Simulation summary

Rb2LiVO4 (Cmc21), neutral Rb vacancy (7-fold site), 32-atom cell; DFT (PBEsol) (remark: doubtful: the cell isn't fully relaxed); computed maximum gap around the Fermi energy: 3.945 eV; computed energy of the lowest unoccupied state relative to the highest occupied state: 0.000 eV; vs measured: Rb2LiVO4 (Cmc21): optical gap = 3.8 eV (at an unstated temperature, by diffuse reflectance, on a polycrystalline sample)